Computed values

Q: What does PBEsol give for TaNbO5 (C2/m)?
A: The V/N is 14 Å³ per atom.

Task: estimate the PET-OMat-S (machine-learned potential) result for Au3PS3 (R3c).
Answer: V/N 22 Å³ per atom

Task: estimate the PBE result for ZrTiN2 (P4/mmm, #123).
Answer: V/N 11 Å³ per atom

Task: estimate the PBE result for TiMoN2 (P-3m1) (+3% uniaxial strain along [1-100]).
Answer: V/N 10 Å³ per atom

Task: estimate the PBE result for ScInN2 (P-6m2, #187) (uniaxial [0001] strain of +2.4%).
Answer: V/N 14 Å³ per atom

Task: estimate the TPSS result for BaAu2 (P6/mmm).
Answer: V/N 28 Å³ per atom
Experiment gives it a volume of 27.44 Å³/atom (diffraction).

Task: estimate the SevenNet-l3i5 (machine-learned potential) result for BaPbSn2S6 (P4/mmm).
Answer: V/N 26 Å³ per atom

Q: What does PET-OMat-S (machine-learned potential) give for ZnTe (P63/mmc)?
A: The V/N is 24 Å³ per atom.
In experiments on ZnTe (F-43m), the volume is 28.08 Å³/atom (diffraction).

Task: estimate the PET-OMat-S (machine-learned potential) result for Cu2Co3Ni3 (R-3m, #166).
Answer: V/N 11 Å³ per atom

Task: estimate the rev-vdW-DF2 result for InPO3 (R3m, #160) (uniaxial [11-20] strain of +1.5%).
Answer: V/N 12 Å³ per atom

Task: estimate the rigid-ion Morse (force field) result for FeAlO3 (R32) (at 2 GPa).
Answer: V/N 9 Å³ per atom
Experimentally, FeAlO3 (Pna21) at ambient pressure has a volume of 9.85 Å³/atom (298 K, diffraction).

Task: estimate the SevenNet-l3i5 (machine-learned potential) result for CdMnSSe (Cm, #8) (remark: doubtful).
Answer: V/N 26 Å³ per atom

Q: What does PBEsol give for ThCu2Sn2 (P4/nmm, #129)?
A: The V/N is 20 Å³ per atom.

Task: estimate the PBE result for Ge5Si11 (Pm, #6) (-1% (010) biaxial strain).
Answer: V/N 21 Å³ per atom

Task: estimate the PBE+U result for Lu2Mn3Sb3O14 (C2/m, #12).
Answer: V/N 12 Å³ per atom

Q: What does PBEsol give for MgCd2Zn2Te5 (Imm2, #44) (+2% (001) biaxial strain)?
A: The V/N is 32 Å³ per atom.